DFT (r2SCAN) predicts that rhombohedral Ra4CoO6 (R-3c, No. 167) has a rigidity modulus of 35 GPa and an elastic modulus (E) of 91 GPa. r²SCAN+rVV10 gives rhombohedral Sc3C2 (R-3m, No. 166) a formation energy of -0.59 eV atom⁻¹. DFT (r2SCAN) predicts that rhombohedral CdGa4Sb4S (R3m, No. 160) has a mass density of 5.36 g/cc, a decomposition energy (negative if stable) of 8 meV/atom and a cohesive energy per atom of 2.89 eV atom⁻¹. DFT (r2SCAN) predicts that antiperovskite Ni3ZnC has a formation energy of -0.05 eV atom⁻¹. DFT (r2SCAN) predicts that orthorhombic SrSi6N8 (Imm2, No. 44) has a total magnetic moment per atom of 0.00 μB/atom. a fit to the RPA's screening (on r²SCAN's bands) gives Ga2GeO5 (Pnnm) a screening wave vector of 1.38 Å⁻¹. DFT (r2SCAN) gives the (20-23) surface of Ti4SiN3 (P63/mmc) a γ_surf of 1.98 J m⁻². r²SCAN+rVV10 predicts that a (10-12) slab of hexagonal Ti4GeN3 (P6_3/mmc, No. 194) has a γ_surf of 2.23 J m⁻². HSE06+D3 gives orthorhombic BiSbS3 (Pnma, No. 62) a computed E_g of 1.61 eV. RPBE predicts that a (112) slab of tetragonal NdAgAs2 (P4/nmm, No. 129) (remark: on (112), nearest to Ag and As) has an E_a(H2(g) dissociative adsorption, RPBE) of 0.84 eV, a H2 dissociation TS energy (RPBE) of 0.84 eV and a RPBE energy of H2 fragments coadsorbed on neighboring sites of -0.19 eV. DFT (r2SCAN) predicts that trigonal MgTa2Ru3 (P-3m1, No. 164) has a total magnetic moment per atom of 0.00 μB/atom. HSEsol gives monoclinic SrHgS2 (C2/m, No. 12) a total magnetic moment per atom of 0.00 μB/atom. DFT (r2SCAN) predicts that a (211) slab of cubic NiCu3 (Pm-3m, No. 221) (no spin) has a γ_surf of 2.02 J m⁻². r²SCAN+rVV10 predicts that hexagonal ZrTiAl (P6_3/mmc, No. 194) has a formation energy of -0.36 eV atom⁻¹. DFT (r2SCAN) predicts that monoclinic Li2Zn2TeO6 (C2/m, No. 12) has a total magnetic moment per atom of 0.00 μB/atom. DFT (r2SCAN) gives a (10-17) slab of rhombohedral NiSn(BO3)2 (R-3, No. 148) a γ_surf of 1.24 J m⁻². r²SCAN+rVV10 gives the (213) surface of BaTe2 (I4/mcm) a γ_surf of 0.56 J m⁻². DFT-PBEsol predicts that trigonal VCrGeC (P-3m1, No. 164) has a rigidity modulus of 103 GPa and an elastic modulus (E) of 267 GPa. r²SCAN+U gives double perovskite Ca2ZnWO6 a mass density of 6.06 g/cc and a decomposition energy (negative if stable) of 16 meV/atom. DFT (r2SCAN) gives Hg15Cd16RuO16Se16 (P1) a rigidity modulus of 13 GPa and an elastic modulus (E) of 36 GPa. DFT (r2SCAN) predicts that monoclinic HfNi3Ge2 (C2/m, No. 12) has a volume per atom of 13.7 Å³ per atom. r²SCAN+rVV10 gives monoclinic BiRuSe (P2_1/c, No. 14) a formation energy of -0.32 eV atom⁻¹. hybrid DFT (HSE06) gives orthorhombic CsLa2I7 (Cmmm, No. 65) a computed E_g of 2.94 eV. DFT (r2SCAN) gives the (221) surface of Hf2NbGe2 (P4/mbm) a γ_surf of 2.03 J m⁻². DFT (r2SCAN) gives a (001) slab of orthorhombic HfZrC (Imma, No. 74) a γ_surf of 1.94 J m⁻². r²SCAN+U predicts that CsFeO2 (Fd-3m) has a largest atomic magnetic moment of 3.64 μ_B, a saturation magnetic polarisation J_s of 0.00 T and a min(E_non-FM) − E_FM of -399 meV per magnetic atom. Experiment gives CsFeO2 (Pbca) an ordered moment of 3.9 μB (for Fe, neutron powder diffraction). an optimally tuned hybrid with spin-orbit coupling predicts that AgMg2GaS4 (Pmn21) has a computed E_g of 4.24 eV. r²SCAN+rVV10 gives a (0001) slab of rhombohedral AlGeTe (R-3m, No. 166) an electron affinity E_ea calculated with a semilocal XC functional of 3.63 eV and a semilocal IP of 4.46 eV. the study of a defect (r²SCAN, against HSE06's band edges) predicts that Br at an interstitial site in tetragonal CuHg2AlSe4 (I-4, No. 82) has an E_f(defect) at E_F = (E_V + E_C)/2 for the most favorable chemical potentials of 2.11 eV and an interstitial formation energy at mid-gap (elemental reference) of 1.03 eV. DFT (r2SCAN) gives tetragonal LuNbSi (P4/nmm, No. 129) a computed E_g of 0.00 eV. DFT (r2SCAN) predicts that monoclinic NiPdGe2 (P2_1/m, No. 11) has a r²SCAN adsorption energy of F of -0.743 eV. DFT (r2SCAN) gives monoclinic Au8VO4(AsO4)7 (C2, No. 5) a mass density of 5.94 g/cc, a decomposition energy (negative if stable) of 5 meV/atom and a cohesive energy per atom of 3.82 eV atom⁻¹.